Calculated properties

PET-OMAD-S (machine-learned potential) run on CaSrTi2O6 (P4/mmm) (remark: without LO-TO splitting) finished: highest-frequency Γ mode without LO–TO splitting = 818 1/cm
r2SCAN+rVV10 run on ordered Al0.5Ga0.5N (No. 156), -3% biaxial strain in the (11-20) plane, other dimensions held (remark: without LO-TO splitting) finished: highest-frequency Γ mode without LO–TO splitting = 782 1/cm
DFT (PBEsol) run on Hf3N4 (No. 220) (remark: doubtful; without LO-TO splitting) finished: highest-frequency Γ mode without LO–TO splitting = 789 1/cm
GFN1-xTB (tight binding) run on Al3Ga2InP6 (No. 8) (remark: without LO-TO splitting) finished: highest-frequency Γ mode without LO–TO splitting = 403 1/cm
PET-OMat-S (machine-learned potential) run on α-GeTe, +1.5% biaxial strain in the (0001) plane, other dimensions held (remark: without LO-TO splitting) finished: highest-frequency Γ mode without LO–TO splitting = 147 1/cm; vs measured: unstrained GeTe (rhombohedral, R3m): highest zone-centre phonon = 122 cm⁻¹ (A1 mode, Raman)
DFT (PBE) run on SnSe, sheet (remark: without LO-TO splitting) finished: highest-frequency Γ mode without LO–TO splitting = 154 1/cm
SevenNet-l3i5 (machine-learned potential) run on IrPtAgAl (P4mm) (remark: without LO-TO splitting) finished: highest-frequency Γ mode without LO–TO splitting = 381 1/cm
PET-OMAD-S (machine-learned potential) run on hcp Mg (No. 194), -0.8% biaxial strain in the (11-20) plane (remark: without LO-TO splitting) finished: highest-frequency Γ mode without LO–TO splitting = 258 1/cm; vs measured: unstrained Mg (hcp, P63/mmc): highest zone-centre phonon = 7.23 THz, or 241 cm⁻¹ (290 K, Γ3+ mode, from force-constant fit to measured phonon data)
PET-OMat-S (machine-learned potential) run on HfO2 (No. 136), on the lattice of VO2 (remark: doubtful: it relaxed to a cell whose proportions differ from the given one's by over 8%; without LO-TO splitting) finished: highest-frequency Γ mode without LO–TO splitting = 1042 1/cm; vs measured: unstrained HfO2 (monoclinic, P21/c): highest zone-centre phonon = 774 cm⁻¹ (highest Raman-active mode, Raman spectroscopy)
r2SCAN+D3(BJ) run on 3R-WS2 (No. 160) (remark: without LO-TO splitting) finished: highest-frequency Γ mode without LO–TO splitting = 439 1/cm; vs measured: WS2 (P63/mmc): highest zone-centre phonon = 438 cm⁻¹ (at 300 K, by infrared reflectance, on a pressed pellet)
DFT (PBEsol) run on Zn5MgS6 (No. 25) (remark: without LO-TO splitting) finished: highest-frequency Γ mode without LO–TO splitting = 372 1/cm
DFT (PBE) run on delafossite InCuO2 (No. 166), +1.5% biaxial strain in the (11-20) plane (remark: without LO-TO splitting) finished: highest-frequency Γ mode without LO–TO splitting = 593 1/cm; vs measured: unstrained InCuO2 (3-layer polytype, R-3m): highest zone-centre phonon = 678 cm⁻¹ (powder, Raman)
DFT (PBEsol) run on WS3 (No. 221), +2.4% biaxial strain in the (111) plane (remark: without LO-TO splitting) finished: highest-frequency Γ mode without LO–TO splitting = 370 1/cm
DFT (PBEsol) run on AgBiO2 (P4mm) (remark: without LO-TO splitting) finished: highest-frequency Γ mode without LO–TO splitting = 373 1/cm
DFT (PBE) run on CaF2 (No. 26), +3.38% shear strain between [100] and [010] (remark: without LO-TO splitting) finished: highest-frequency Γ mode without LO–TO splitting = 390 1/cm; vs measured: unstrained CaF2 (fluorite, Fm-3m): highest zone-centre phonon = 320 cm⁻¹ (Raman spectroscopy)
DFT (PBE) run on HfN (No. 194), +3.6% uniaxial strain along [0001], other dimensions held (remark: without LO-TO splitting) finished: highest-frequency Γ mode without LO–TO splitting = 575 1/cm
DFT (PBEsol) run on ordered Sn0.5Si0.5O2 (No. 216) (remark: without LO-TO splitting) finished: highest-frequency Γ mode without LO–TO splitting = 1080 1/cm
DFT (PBEsol) run on ordered Ta0.5Nb0.5 (No. 65), on the lattice of TaMo (remark: without LO-TO splitting) finished: highest-frequency Γ mode without LO–TO splitting = 189 1/cm
PBEsol+U run on SrCeO3 (P3m1) (remark: without LO-TO splitting) finished: highest-frequency Γ mode without LO–TO splitting = 517 1/cm
DFT (PBEsol) run on GaBP2 (R3m), -1% uniaxial strain along [0001] (remark: without LO-TO splitting) finished: highest-frequency Γ mode without LO–TO splitting = 734 1/cm
PET-OMat-S (machine-learned potential) run on Al2CoRu (No. 225), -2.4% uniaxial strain along [111], other dimensions held (remark: without LO-TO splitting) finished: highest-frequency Γ mode without LO–TO splitting = 369 1/cm
PET-OMat-S (machine-learned potential) run on GeSi4 (R3m) (remark: without LO-TO splitting) finished: highest-frequency Γ mode without LO–TO splitting = 491 1/cm
GFN1-xTB (tight binding) run on 2H-WSe2, +1% biaxial strain in the (0001) plane (remark: without LO-TO splitting) finished: highest-frequency Γ mode without LO–TO splitting = 307 1/cm; vs measured: unstrained WSe2 (P63/mmc): highest zone-centre phonon = 310 cm⁻¹ (resonant Raman scattering)
PET-MAD-S 1.6 (machine-learned potential) run on cubic Rb2Te (remark: without LO-TO splitting) finished: highest-frequency Γ mode without LO–TO splitting = 84 1/cm